In the lab, BaSnO3 (Pm-3m) shows a band gap of 3.17 eV (cubic perovskite, single crystal, 5 K, optical absorption). According to DFT (LDA), cubic barium metastannate (Pm3̄m, No. 221) has a computed band gap of 1.13 eV. According to PBE0, Hf2TiO6 (P-3m1) (at 5 GPa) has a computed band gap of 4.28 eV. At the DFT-HSE06 level, B₂NP (P3m1, No. 156) shows a computed band gap of 1.19 eV. At the DFT-PBEsol level, BiMg₃ (Pm3̄m, No. 221) shows a computed band gap of 0.00 eV.